Computed values

When YMnCoGe2 (space group #22) is calculated with LAK, the calculated band gap is 0.00 eV. We ran r²SCAN+SOC on FrLuSe2 (space group R-3m) and found that its calculated smallest direct gap is 2.274 eV. When Pb4SSe2Te (space group #10) (+0.8% biaxial strain parallel to (001)) is calculated with vdW-DF-cx, the calculated band gap is 0.18 eV. When ZnAl4Sb4S (space group R3m) (+2.25% shear strain between [0001] and [1-100]) is calculated with DFT-HSE06, the mean distance to the nearest neighbour is 2.558 Å, the shortest distance from Zn to its first shell of neighbours is 2.573 Å and the longest distance from Zn to its first shell of neighbours is 2.627 Å. We ran PET-OMat-S (machine-learned potential) on Ni2Zn2Ge (space group #164) and found that its bulk modulus is 122 GPa. We ran PET-OMat-S (machine-learned potential) on Pt2CdGa (space group #123) and found that its bulk modulus is 146 GPa. We ran DFT-r2SCAN on WMoPt2 (space group Cmmm) and found that its density of states within about 0.2 eV of the Fermi level is 0.749 states/eV per atom, its mean Fermi velocity is 4.024 10⁵ m/s, its Drude plasma energy (mean over directions) is 5.902 eV and its resistivity times mean free path, ρλ (mean over directions) is 8.444 10⁻¹⁶ Ω m². We ran DFT-HSE06 on AuAgCuZn (space group F-43m) and found that its calculated band gap is 0.00 eV. We ran Tersoff (force field) on zinc-blende BeO and found that its volume is 7.4 Å³ per atom. When BeO (P63mc) is measured, the volume is 6.90 Å³/atom (diffraction). When SnMoSe4 (space group #8) is calculated with DFT (LDA), the bulk modulus is 51 GPa. We ran DFT-r2SCAN on SrNiZnAl2 (space group I4mm) and found that its volume is 19.2 Å³ per atom. We ran DFT-HSE06 on BaRh2Mg3 (space group #191) and found that its elastic constant C33 is 104.2 GPa, its elastic constant C44 is 37.45 GPa, its Poisson's ratio (Hill average) is 0.317, its longitudinal speed of sound in a polycrystal is 4.249 km/s, its transverse speed of sound in a polycrystal is 2.198 km/s and its elastic Debye temperature is 261.5 K. When TiTaCu2 (space group P2/m) is calculated with PET-MAD-S 1.6 (machine-learned potential), the formation energy is 0.24 eV per atom. When NbBSe (space group #166) (uniaxial [1-100] strain of +0.75%) is calculated with rVV10, the calculated band gap is 0.00 eV. We ran r²SCAN+D3(BJ) on W2MoS6 (space group #8) (-1.2% biaxial strain parallel to (001)) and found that its volume is 17.6 Å³ per atom. We ran DFT-HSE06 on MgCd4S5 (space group #160) and found that its lowest optical phonon at the zone centre (negative if imaginary) is 31.54 cm⁻¹.